Compound & Symmetry & System & Functional & Remark & Result & expt. \\
\hline
wurtzite Al₀.₇₅Sc₀.₂₅N containing 16.7 at.% lanthanum relative to total cations & - & film orientation (0001), -2% biaxial strain, Al₂₈Sc₁₂La₈N₄₈ simulation cell, one quasi-random structure & PBEsol & not checked against measurements & a-axis length 3.300 angstrom; cell parameter c 5.297 angstrom & - \\
polar o-phase (Pca21) Hf₀.₇₅Zr₀.₂₅O₂ containing uncompensated O vacancies at a site concentration of 4.69% & - & cell and ions relaxed to zero stress, single Hf₂₄Zr₈O₆₁ SQS cell & LDA & not checked against measurements & a-axis length 5.185 angstrom; b-axis lattice parameter 4.984 angstrom; cell parameter c 4.985 angstrom & - \\
Heusler LuPd₂In & Fm-3m & - & RPBE & - & unit cell dimension a 6.798 angstrom & a = 6.635 Å (powder X-ray diffraction) \\
polar orthorhombic (Pca21) ZrO2 with Al on 6.25% of the cation sites and compensating vacancies on 1.56% of the O sites & - & (111) film at -1% biaxial strain, one quasi-random Zr30Al2O63 cell & PBEsol & not checked against measurements; the polar phase is strongly distorted & a-axis length 5.226 angstrom; b-axis lattice parameter 5.026 angstrom; cell parameter c 5.037 angstrom & - \\
LaNi₂Sn₂ & P4/nmm & - & r2SCAN & - & unit cell dimension a 4.467 angstrom; cell parameter along the c axis 10.182 angstrom & - \\
wurtzite AlN containing 33.3 at.% erbium relative to total cations & - & cell and ions relaxed to zero stress, single Al₃₂Er₁₆N₄₈ SQS cell & r2SCAN & not checked against measurements & a-axis length 3.337 angstrom; cell parameter c 5.168 angstrom & - \\
zb-AlN:O (12.5% of anion sites) with compensating cation vacancies (4.17% of cation sites) & - & no applied stress or strain, modeled with an Al₄₆N₄₂O₆ cell & PBEsol & not checked against measurements & a-axis length 4.370 angstrom & - \\
calcium and silicon co-doped AlN, hexagonal BN-like polymorph with planarity enforced, 25% and 25% of cation sites respectively & - & cell and ions relaxed to zero stress, single Al₂₄Ca₁₂Si₁₂N₄₈ SQS cell & r2SCAN & not checked against measurements & a-axis length 3.408 angstrom; cell parameter c 4.500 angstrom & - \\
Hf₀.₅Zr₀.₅O₂ (polar orthorhombic Pca2₁) doped with Al on 6.25% of the cation sublattice and charge-balanced by vacancies on 1.56% of O sites & - & film orientation (001), -2% biaxial strain, Hf₁₅Zr₁₅Al₂O₆₃ simulation cell, one quasi-random structure & PBEsol & not checked against measurements & a-axis length 5.126 angstrom; b-axis lattice parameter 4.914 angstrom; cell parameter c 5.109 angstrom & - \\
Heusler ScNi₂In & - & - & PBEsol & - & unit cell dimension a 6.184 angstrom & - \\
Ba-substituted perovskite SrTiO₃ (3 Ba on Sr sites per 4 formula units) & - & lowest arrangement found, (001) film at -1% biaxial strain, space group Pm, pseudocubic axes a ≤ b & PBEsol & not checked against measurements; functionals give different space groups; for one orientation of the dopants & unit-cell dimension a 3.926 angstrom; unit cell parameter b 3.926 angstrom; unit-cell edge length c 4.023 angstrom; unit-cell volume per formula unit (V/Z) 62.00 Å3; ⟨B–X–B⟩ angle (B = octahedral cation, X = bridging anion) 173.8 deg; greatest deviation of any interaxial angle from 90° 0.1 deg & - \\
zinc blende AlN co-doped with 25% Mg and 25% Si on the cation sites & - & cell and ions relaxed to zero stress, single Al₂₄Mg₁₂Si₁₂N₄₈ SQS cell & LDA & not checked against measurements & a-axis length 4.361 angstrom & - \\
Gd- and Ta-codoped o-HfO₂ (Pca2₁), Gd at 12.5% and Ta at 12.5% of the cation sublattice & - & cell and ions relaxed to zero stress, single Hf₂₄Gd₄Ta₄O₆₄ SQS cell & PBEsol & not checked against measurements & a-axis length 5.252 angstrom; b-axis lattice parameter 5.052 angstrom; cell parameter c 5.075 angstrom & - \\
wurtzite AlN containing 50 at.% lutetium relative to total cations & - & cell and ions relaxed to zero stress, single Al₂₄Lu₂₄N₄₈ SQS cell & r2SCAN & not checked against measurements & a-axis length 3.445 angstrom; cell parameter c 5.109 angstrom & - \\
layered hexagonal (held flat) GaN with As on 8.33% of the anion sites & - & no applied stress or strain, modeled with a Ga₄₈N₄₄As₄ cell & r2SCAN+rVV10 & not checked against measurements & a-axis length 3.345 angstrom; cell parameter c 5.000 angstrom & - \\
LuPt₂B & P6₂22 & - & r2SCAN & - & unit cell dimension a 5.246 angstrom; cell parameter along the c axis 7.936 angstrom & - \\